| Formula | Symmetry | experimental value | Theory | Remark | Mean atomic volume [A^3/atom] |
|---|---|---|---|---|---|
| Zr2PdSe6 | C2/m | - | PET-OMAD-S (machine-learned potential) | - | 21 |
| SnGe₂SiS₈ | P4̄ | - | DFT-PBEsol | - | 24 |
| LaYP2 | R-3m | - | DFT-PBEsol | - | 24 |
| Al₃W₂Ge | Amm2 | - | r2SCAN+SOC | - | 15 |
| PdPtHfMg | F4̄3m | - | DFT-PBEsol | - | 17 |
| ordered Hg₀.₂₅Cd₀.₇₅S | Amm2 | - | WC | - | 25 |
| SnAg₂BeTe₃S | P1 | - | DFT-PBEsol | - | 27 |
| 2H-silicon carbide | P6₃mc | volume = 10.34 Å³/atom (diffraction) | DFT (LDA) | - | 10 |
| B₅P₂AsBi₂ | P1 | - | DFT-HSE06 | - | 15 |
| NiFe₅ | C2/m | - | EAM (force field) | not the ground state | 11 |
| AgLi₂Pt₉ | P3̄m1 | - | DFT-PBEsol | - | 14 |
| ZnPtHf | Cmcm | - | DFT-PBEsol | - | 17 |
| Pd8CuSi2 | Immm | - | PET-MAD-S 1.6 (machine-learned potential) | - | 14 |
| RhCaSi | P4/nmm | - | DFT-PBEsol | - | 19 |
| TaPd9InGa | I4/mmm | - | MACE-MPA-0 (machine-learned potential) | - | 16 |
| Ga₄Al₄Ti₄CdLi₃ | Fmm2 | - | DFT-PBEsol | - | 15 |
| Co₄Ca₄B₃C | I4mm | - | DFT-PBEsol | - | 16 |
| Sr₄Mg₄GaSiSn₂ | Pm | - | DFT-PBEsol | - | 28 |
| Ti₆HfSc | Amm2 | - | MACE-MPA-0 (machine-learned potential) | - | 18 |
| BiNiO₄ | I4₁md | - | DFT-r2SCAN | - | 12 |
| SnCd₂Se₃S | P1 | - | DFT-HSE06 | - | 29 |
| GaInSSe | Pmn2₁ | - | DFT-PBEsol | - | 23 |
| Co₄NbTi₅ | P4/mmm | - | DFT-r2SCAN | - | 14 |
| Si₃C | Cmcm | - | DFT-PBEsol | - | 15 |